| crystal | symmetry | theory | remark | calculated band gap [eV] | lab value |
|---|---|---|---|---|---|
| α-BiI | C2/m | DFT-HSE06 | - | 1.16 | band gap = 0.17 eV (roughly, a direct gap, at 80 K, by angle-resolved photoemission, on a single crystal) |
| SmCd3 | P63/mmc | DFT-PBEsol | 4f levels left out | 0.00 | - |